DFT results

[PBEsol] vacancy-ordered double perovskite Rb2TiCl6: B_0 = 14 GPa
[PBE] Sr2CoMoO6 [Fm-3m], under 4.5 GPa (remark: doubtful): spin polarization ratio near the Fermi energy = -2.01 %, largest single-site spin moment (m_max) = 1.297 μB
[PET-MAD-S 1.6 (machine-learned potential)] LiNbO3 [P4mm]: volume per atom = 13 Å3/atom; vs expt.: LiNbO3 (R3c): volume = 10.62 Å³/atom (293 K, diffraction)
[PBEsol] Mn2PtNi [P4/mmm] (remark: not the ground state): wavenumber of the lowest-lying optical phonon at the Brillouin zone centre (negative if imaginary) = 137.8 cm^-1
[vdW-DF] TaNbMo2Al12 [Pmmm], uniaxial strain ε = -1.2% along [100]: theoretical energy band gap = 0.0 eV
[PET-OMat-S (machine-learned potential)] Ta2Cr3CN4 [Amm2]: volume per atom = 9 Å3/atom
[MACE-MPA-0 (machine-learned potential)] BiAlO3 [R32]: volume per atom = 12 Å3/atom
[PBEsol] wurtzite GaP [P63mc]: volume per atom = 20 Å3/atom; vs expt.: GaP (F-43m): volume = 20.24 Å³/atom (diffraction)